First-principles data

CaF2-type platinum dialuminide, +3% biaxial strain in the (110) plane by PET-OMAD-S (machine-learned potential) (remark: without LO-TO splitting) => highest zone-center phonon frequency 290 cm⁻¹
zinc-blende silicon carbide, -1% uniaxial strain along [110] by PBEsol (remark: without LO-TO splitting) => highest zone-center phonon frequency 798 cm⁻¹ [expt.: unstrained SiC (3C (zinc blende), F-43m): highest zone-centre phonon 797.5 cm⁻¹ (292 K, FTIR reflectance)]
ScAlNAs in No. 156 by MACE-MPA-0 (machine-learned potential) (remark: without LO-TO splitting) => highest zone-center phonon frequency 583 cm⁻¹
ordered Mg₀.₅Zn₀.₅Se in No. 156 by LDA (remark: without LO-TO splitting) => highest zone-center phonon frequency 301 cm⁻¹
rorisite (CaFCl) in P4/nmm by PBEsol (remark: without LO-TO splitting) => highest zone-center phonon frequency 340 cm⁻¹
delta-hafnium nitride by PBE (remark: without LO-TO splitting) => highest zone-center phonon frequency 487 cm⁻¹
YGaN2 in P-4m2, at 2.5 GPa by PBEsol (remark: without LO-TO splitting) => highest zone-center phonon frequency 613 cm⁻¹
LiLuO₂ in No. 141 by PBEsol (remark: without LO-TO splitting) => highest zone-center phonon frequency 516 cm⁻¹